Calculated properties

Hf4N [#64] by r2SCAN+rVV10 → enthalpy of formation -0.89 eV atom⁻¹
Ca2VO3 [#71] by r2SCAN+U → ρ_calc 4.01 g cm⁻³, formation energy with respect to competing phases 42 meV per atom
Ga2Ge2O7 [C2/c] by HSE06 → calculated minimum direct band gap 4.73 eV, ρ_calc 4.92 g cm⁻³, formation energy with respect to competing phases 14 meV per atom
Hf3SnO8 [#1], temperature: 300, grain: 20 by Boltzmann equation in r2SCAN → average lattice thermal conductivity at 300 K from the Boltzmann transport equation with r2SCAN 6.89 W/mK, smallest principal value of the lattice thermal conductivity tensor at 300 K from the Boltzmann transport equation with r²SCAN 5.85 W/mK, ratio of largest to smallest principal lattice thermal conductivity at 300 K from the phonon Boltzmann equation at the r²SCAN level 1.31, mean relative phonon linewidth at 300 K (BTE, r2SCAN) 1.72 %, off-diagonal share of the lattice thermal conductivity at 300 K from r2SCAN Boltzmann transport 4.71 %, isotropically averaged lattice contribution to the thermal conductivity for a crystallite size of 20 nm at 300 K (DFT, r2SCAN) 2.91 W/mK
LiRuF6 [R-3] by r2SCAN (remark: without scattering by spins) → r2SCAN-BTE κ_l ∥ a at 300 K 1.64 W/mK, κ_ph(300 K) parallel to b from the Peierls–Boltzmann equation at the r²SCAN level 1.64 W/mK, c-axis phonon thermal conductivity κ_ph at T = 300 K (Boltzmann transport equation, r²SCAN meta-GGA) 1.86 W/mK, κ_L (avg., isotopically pure, 300 K, r2SCAN-BTE) 1.72 W/mK, phonon thermal conductivity κ_ph in the direction where it is highest, from the Boltzmann equation with r2SCAN at 300 K 1.86 W/mK
dimorphite (As4S3) [#62] by r2SCAN+D4 → maximum phonon frequency ω_max at the Gamma point (no NAC) 380 cm⁻¹, wavenumber of the most intense infrared absorption band 365 cm⁻¹, strongest IR peak intensity normalized to the sum of all IR intensities 28 %, IR intensity of the strongest mode 103 km/mol per formula unit, total integrated infrared absorption intensity per unit volume 1.95 km/mol per Å³; vs expt.: highest zone-centre phonon 368 cm⁻¹ (Raman)
MnCoB3 [#63] by r2SCAN → site magnetic moment (max.) 2.59 μB, spontaneous magnetization 0.00 T, abs((N_↑ − N_↓)/(N_↑ + N_↓)) at E_F 0.00 %, energy of the lowest non-ferromagnetic order relative to the ferromagnetic state -94 meV per magnetic atom
ZnGa4As4S [R3m] by r2SCAN → ρ_calc 5.05 g cm⁻³, formation energy with respect to competing phases 23 meV per atom, E_coh 3.25 eV atom⁻¹
Al2GeS [#122] by r2SCAN → phonon thermal conductivity κ_ph in the direction where it is highest, from the Boltzmann equation with r2SCAN at 300 K 17.42 W/mK
Ta5Ga2C3 [R-3m] by the Boltzmann equation for a metal (on r2SCAN's electron-phonon coupling, with PBEsol's spin-orbit correction) → electronic mean free path ℓ at T = 300 K from r²SCAN, with any spin–orbit coupling correction included 9.4 nm, intrinsic (phonon-limited) resistivity ρ at 300 K 35.51 μΩ·cm, r2SCAN resistivity of a square wire of width 8 nm at 300 K, including any spin-orbit correction 45.0 μΩ·cm, electron transport relaxation time τ_tr at 300 K (Drude model, r2SCAN, incl. any SOC correction) 14.9 fs, resistivity along the most resistive direction divided by that along the least resistive (r²SCAN, any spin-orbit correction included) 6.47, lowest principal value of ρ_e-ph at 300 K from r2SCAN with any correction for spin-orbit interaction 25.50 μΩ·cm
KC3O5N4H [#2] by r2SCAN+rVV10 → bulk elastic modulus 24 GPa
stannite Cu2ZnGeS4 [I-42m] by r2SCANh, of the electrons alone, at long wavelengths → Δn 0.117, refraction index 2.635; vs expt.: Cu2ZnGeS4 (phase not stated): refractive index 2.65 (at 886 nm, at photon energy 1.4 eV)
Cd3Mn2Te5 [#119] by r2SCAN with the gap of HSE06, with independent particles → extinction coefficient k of the film at 365 nm 1.12, Re(ñ) of the film at 365 nm 3.48
CrVO4-type TiPO4 by r2SCAN+U → shear modulus G 66 GPa, Young's modulus E 165 GPa
NaNb3O8 [#14] by fully quasi-harmonic phonons in HSE06 (with r2SCAN's k-mesh correction) → mean linear thermal expansivity at T = 300 K from fully quasi-harmonic HSE06 phonons 9.4 ppm/K
KPd2In3 [#63] by r2SCAN with the coupling to phonons → Sommerfeld constant from r2SCAN with any spin-orbit coupling correction included 8.03 mJ/(mol K²)